- gamma-TiCu, +0.75% biaxial strain in the (001) plane: DFT-PBEsol lattice parameter a 3.105 Å, cell parameter along the c axis 5.794 Å, ρ 6.625 g/cm^3, average nearest-neighbor distance 2.577 Å, shortest center-to-vertex distance in the Ti coordination polyhedron 2.613 Å, strain perpendicular to the (001) plane -0.839 % [experiment: unstrained TiCu (θ-TiCu, P4/nmm): a = 3.118, c = 5.921 Å; unstrained TiCu (amorphous): density = 6.25 g/cm³]
- 2H-silver gallate: DFT-PBEsol calculated smallest direct gap 1.839 eV [experiment: AgGaO2 (β, cristobalite structure, Pna21): band gap = 2.18 eV]
- RbCaBr2I (space group Pmma): DFT-PBE first-shell Rb bond distance (max.) 4.251 Å
- Zn2PbSb (space group Pm): DFT-PBE calculated band gap Eg 0.00 eV
- wurtzite cadmium monosulfide, +1% biaxial strain in the (0001) plane: MACE-MPA-0 (machine-learned potential) strain energy per atom 1.417 meV per atom, mean biaxial stress (tension positive) 0.854 GPa
- SnAsF (space group F-43m): DFT-PBEsol mean atomic volume 19.2 A^3/atom
- YNbO4 (space group P2/c): SevenNet-l3i5 (machine-learned potential) mean atomic volume 12.7 A^3/atom [experiment: YNbO4 (C2/c): volume = 12.22 Å³/atom (diffraction)]
- RuRh (space group P2/m): DFT (LDA) density of electronic states g(E) within roughly 0.2 eV on either side of the Fermi level 1.012 states/eV per atom
- NaCl-type lanthanum monoantimonide, +0.5% biaxial strain in the (001) plane: DFT-r2SCAN mean atomic volume 35.6 A^3/atom [experiment: unstrained LaSb (Fm-3m): volume = 34.17 Å³/atom (diffraction)]
- Li2MnCoP2 (space group P-4m2): DFT-PBE mean atomic volume 13.5 A^3/atom
- Na6Fe5Ag2O10 (space group P1): DFT-r2SCAN largest atomic spin magnetic moment 3.640 μ_B
- Ag6STeI2 (space group C2), -1.5% uniaxial strain along [001]: PET-OMAD-S (machine-learned potential) strain energy per atom 0.302 meV per atom, axial stress under uniaxial loading (tensile positive) -0.269 GPa
- Ru5Pt3Ag2 (space group Cmmm), +3% uniaxial strain along [100], other dimensions held: DFT-PBE average nearest-neighbor distance 2.732 Å, shortest center-to-vertex distance in the Pt coordination polyhedron 2.717 Å, first-shell Pt bond distance (max.) 2.827 Å
- tantalum(IV) carbide (space group R3m): optB88-vdW density of electronic states g(E) within roughly 0.2 eV on either side of the Fermi level 0.357 states/eV per atom, avg. Fermi velocity vF 3.126 10⁵ m/s
- C54-titanium disilicide, +2% uniaxial strain along [001]: PET-OMAD-S (machine-learned potential) mean atomic volume 14.0 A^3/atom [experiment: unstrained TiSi2 (Fddd): volume = 14.14 Å³/atom (diffraction)]
- wurtzite MgSe (space group P63mc): GLLB-SC calculated band gap Eg 5.00 eV [experiment: MgSe (zinc blende, F-43m): band gap = 4.05 eV (300 K)]
- Sn2Ge5Si (space group Pm): DFT-PBE mean atomic volume 26.5 A^3/atom
- ordered Zr0.25Ti0.75O2 (space group C222), +1.5% uniaxial strain along [001]: PET-OMat-S (machine-learned potential) strain energy per atom 1.234 meV per atom, axial stress under uniaxial loading (tensile positive) 2.162 GPa
- LaFeCrO4 (space group R3m), on the lattice of LuFeCrO4: DFT-PBE density of electronic states g(E) within roughly 0.2 eV on either side of the Fermi level 0.539 states/eV per atom, DOS spin polarization near EF -47.10 %, largest atomic spin magnetic moment 3.684 μ_B
- strontium titanium trioxide (space group P4mm): DFT-HSE06 calculated smallest direct gap 3.771 eV [experiment: SrTiO3 (cubic perovskite): smallest direct gap = 3.75 eV (298 K, Gamma-Gamma)]
- diamond-cubic germanium: DFT-r2SCAN mean atomic volume 22.9 A^3/atom [experiment: volume = 22.63 Å³/atom (diffraction)]
- ordered PbS0.5Se0.5 (space group P4/nmm): LAK calculated band gap Eg 0.97 eV [experiment: PbS0.5Se0.5 (alloy, Fm-3m): band gap = 0.33 eV (300 K)]
- ferroelectric lithium metaniobate, +0.8% biaxial strain in the (10-10) plane: HSE06@PBE calculated band gap Eg 5.40 eV [experiment: unstrained LiNbO3 (trigonal, R3c): band gap = 4.2 eV (single crystal)]
- ordered Ta0.5Nb0.5VO5 (space group Pm), -2.4% biaxial strain in the (100) plane: DFT-r2SCAN strain energy per atom 16.58 meV per atom, mean biaxial stress (tension positive) -8.252 GPa
- HfMoCN (space group P3m1): PBE+SOC (remark: doubtful: it includes the strain energy of another functional's geometry) formation enthalpy -0.70 eV atom⁻¹
- AuCl, sheet, -1% biaxial strain in its plane: PBE+D3 directionally averaged hole effective mass (harmonic mean) 0.365 m₀, strain energy per atom 0.861 meV per atom, mean normal membrane stress (tension positive) -0.199 N/m
- ordered Si1.5Ge0.5C (space group P3m1), at 5 GPa: DFT-r2SCAN mean atomic volume 12.6 A^3/atom
- Nb2MoO6 (space group P42/mnm), -2.25% uniaxial strain along [001]: DFT-PBEsol density of electronic states g(E) within roughly 0.4 eV on either side of the Fermi level 0.385 states/eV per atom, strain energy per atom 6.010 meV per atom, axial stress under uniaxial loading (tensile positive) -7.418 GPa
- GeSnO3 (space group Amm2): HSE06@PBE calculated band gap Eg 2.04 eV
- TaWMoS6, sheet: DFT-PBEsol lowest Γ-point phonon frequency excluding acoustic modes (imaginary reported as negative) 92.07 cm-1
- indium(II) telluride, ultrathin sheet: MACE-MPA-0 (machine-learned potential) mean 2D Young's modulus 38.71 N/m
- PbZrO3 (space group Pnma): HSE06@PBE calculated band gap Eg 3.80 eV